Formula & Space group & Case & Functional & Remark & Result & measured \\
\hline
SrFe$_{2}$ZrO$_{6}$ & Imm2 & - & PBEsol & - & lattice constant a 5.423 Å; lattice constant b 7.486 Å; lattice constant c 5.296 Å; density 5.971 g/cm³; mean distance to the nearest neighbour 1.984 Å; shortest distance from Fe to its first shell of neighbours 1.865 Å & - \\
MoNiSi2 & P21 & - & r2SCAN & - & density of states within about 0.2 eV of the Fermi level 0.354 states/eV per atom & - \\
InLiO & P4/mmm & - & SevenNet-0 (machine-learned potential) & - & shear modulus (Hill average) 28.72 GPa; Young's modulus (Hill average) 74.54 GPa; highest zone-centre vibration of the computed cell 375.8 cm⁻¹ & - \\
SrAl$_{2}$TiO$_{6}$ & P4/mmm & - & rSCAN & - & computed band gap 0.54 eV & - \\
Bi$_{3}$SbS$_{6}$ & - & nanosheet & PBE & - & energy of formation -0.31 eV/atom & - \\
dhcp Al & P63/mmc & - & EAM (force field) & - & volume 16.9 Å³/atom & Al (Fm-3m): volume = 16.60 Å³/atom (diffraction) \\
WRh & P4/mmm & - & RPBE & - & volume 15.1 Å³/atom & - \\
K$_{2}$MgHfO$_{4}$ & C2/m & +2% uniaxial strain along [001], other dimensions held & PBEsol & doubtful & hole mass (harmonic mean over directions) 2.012 m_e & - \\
NbP & I41md & - & PBE & without LO-TO splitting & top optical phonon 380 cm-1 & highest zone-centre phonon = 391 cm⁻¹ (single crystal, Raman at room temperature) \\
Hf2Ag & I4/mmm & on the lattice of Hf2Cu & PBEsol & - & density of states within about 0.2 eV of the Fermi level 0.383 states/eV per atom; mean Fermi velocity 4.931 10⁵ m/s & - \\
WMo$_{3}$S$_{3}$Te$_{5}$ & Pm & at 4 GPa & LDA & - & computed band gap 0.45 eV & - \\
MnO (manganese(II) oxide) & R$\bar{3}$m & -1.5% biaxial strain in the (0001) plane & PBEsol & - & net moment 0.00 μB/atom & - \\
Ga$_{2}$NP & P3m1 & -1.5% biaxial strain in the (0001) plane & PBEsol & - & energy relative to the unstrained cell 4.970 meV/atom; mean in-plane stress, positive in tension -3.486 GPa & - \\
SmLaRh$_{2}$Pt$_{2}$ & Imm2 & -1.5% biaxial strain in the (001) plane & MACE-MPA-0 (machine-learned potential) & - & volume 19.2 Å³/atom & - \\
AgCu$_{2}$Sn & Amm2 & -1% biaxial strain in the (100) plane & LDA & - & density of states within about 0.2 eV of the Fermi level 0.258 states/eV per atom & - \\
Sn & Pm-3m & - & PET-OMat-S (machine-learned potential) & - & bulk modulus 47 GPa & Sn (β, I41/amd): bulk modulus = 58.2 GPa (293 K) \\
Co$_{3}$Zn$_{2}$O$_{8}$ & P6$_{3}$mc & -1% biaxial strain in the (0001) plane & r2SCAN & - & lattice constant a 5.589 Å; lattice constant c 9.330 Å; density 5.731 g/cm³; mean distance to the nearest neighbour 1.865 Å; shortest distance from Co to its first shell of neighbours 1.812 Å; longest distance from Co to its first shell of neighbours 1.917 Å & - \\
TiSiGe & C2/m & +2.4% biaxial strain in the (001) plane, other dimensions held & PBEsol & - & density of states within about 0.4 eV of the Fermi level 0.376 states/eV per atom; energy relative to the unstrained cell 13.50 meV/atom; mean in-plane stress, positive in tension 6.271 GPa & - \\
Y$_{2}$TaNbO$_{8}$ & Immm & - & MACE-MPA-0 (machine-learned potential) & - & bulk modulus 166 GPa & - \\
Hf$_{2}$N$_{2}$ClBr & Pmm2 & - & PBE+D3(BJ) & - & volume 20.1 Å³/atom & - \\
ordered Ge$_{0.25}$Si$_{0.75}$O$_{2}$ & Cmmm & - & PBEsol & - & lowest optical phonon at the zone centre (negative if imaginary) 194.6 cm⁻¹ & - \\
Ba$_{2}$SrZr$_{3}$O$_{9}$ & P4/mmm & - & rigid-ion Morse (force field) & - & volume 14.6 Å³/atom & - \\
NaCl-type indium arsenide & - & - & PBE+rVV10L & - & bulk modulus 66 GPa & bulk modulus = 40.6 GPa (6-coordinate, high-pressure phase) \\
Cu$_{2}$ZnSnO$_{4}$ & P$\bar{3}$m1 & +0.75% biaxial strain in the (0001) plane & PBEsol & - & volume 13.2 Å³/atom & - \\